Compound  Space group  Case  measured  Theory  Remark  Result
AlInO₃ (001)  C2/m  11.7 Å film  -  PBEsol+D3(BJ)  -  electron affinity 5.54 eV
indium monobismuthide (InBi)  P4/nmm  (100) facet, 9.7 Å film  -  GGA-PBE  doubtful  mean density of states in a window of roughly ±0.2 eV centred on EF 0.366 states/eV per atom
NiRu₃ (110)  Cmc2₁  9.0 Å film  -  r²SCAN  doubtful: it includes the strain energy of another functional's geometry  surface energy σ 3.24 J/m^2
diiron arsenide (Fe₂As)  P4/nmm  (001) facet, 11.6 Å film  -  r²SCAN  doubtful: it includes the strain energy of another functional's geometry  surface energy σ 0.52 J/m^2
Ge₃Si₂C (100)  Imm2  3.6 Å film  -  PBE+D3  -  electron affinity 4.54 eV
NiCoIrSi₆ (112̄0)  P3m1  7.7 Å film  -  DFT-LDA  -  workfunction 4.97 eV
skippenite (Bi₂Se₂Te)  -  freestanding sheet, 1 layer  -  PBE+D3(BJ)  -  electron effective mass m* 0.10 mₑ
3C-carborundum (110)  -  7.7 Å film, hydrogen-capped  -  revPBE  -  electron affinity 2.92 eV
Cu₂SrSb₂  P4/nmm  -  -  PET-OMat-S (machine-learned potential)  -  mean atomic volume 22.8 A^3/atom
TaHfS₂Te₂  P2/m  -  -  r2SCAN+rVV10  -  mean density of states in a window of roughly ±0.2 eV centred on EF 0.444 states/eV per atom
CsBe2BO3F2  R32  -  optical gap = 8.23 eV (UV absorption edge)  HSE06@PBE  -  computed largest energy gap near the Fermi level 7.911 eV; computed energy gap between occupied and unoccupied states 7.911 eV
Zr₃Hf₃N₆SO₂  Cm  -  -  HSE  -  computed energy gap 2.25 eV
rocksalt thallium monobromide (110)  Fm3̄m  9.3 Å film  -  PW91  -  ionization potential 5.44 eV
VMoS₄  P6̄m2  -  -  PBE+D3(BJ)  -  mean density of states in a window of roughly ±0.4 eV centred on EF 0.292 states/eV per atom; spin polarisation near the Fermi level -19.10 %; largest local spin magnetic moment μ_spin 0.695 μB
In₄Cu (110)  Ccce  10.9 Å film  -  r²SCAN  doubtful: it includes the strain energy of another functional's geometry  surface energy σ 0.59 J/m^2
wurtzite boron monophosphide  P6₃mc  As at the P position (As_P), 1 in 18  -  PBE+D3(BJ)  doubtful: it includes the strain energy of another functional's geometry  substitution energy 0.96 eV
monoclinic zirconium(IV) oxide (001)  -  5.3 Å film  -  GGA-PBE  -  ionization potential 7.04 eV
MnSiSb2  P3m1  (11-20) surface, 4.0 Å film  -  DFT-LDA  doubtful: so small a gap may close between the k-points  computed energy gap 0.03 eV
ordered Hf₀.₅Zr₀.₅S₂  -  freestanding sheet  -  GGA-PBEsol  -  electron affinity 5.33 eV
HfSiO4  F-43m  (110) surface, 5.8 Å film  -  GGA-PBEsol  -  electron affinity 4.38 eV
CoRh  P6̄m2  -  -  GGA-PBE  doubtful: it includes the strain energy of another functional's geometry  formation energy per atom 0.06 eV per atom
AlIn₂PAs₂ (010)  Imm2  18.7 Å film  -  HSE06@PBE  -  computed Eg (direct) 1.526 eV
GaK₃P₂ (110)  C2/c  14.6 Å film  -  HSE06@PBE  -  ionization potential 3.94 eV
Ru₃NiSi₈  Pm3̄m  -  -  PET-OMat-S (machine-learned potential)  doubtful: the cell and its end members may not have kept one structure  enthalpy of mixing ΔH_mix from the Fm3̄m end members NiSi₂ and RuSi₂ -19.18 meV atom⁻¹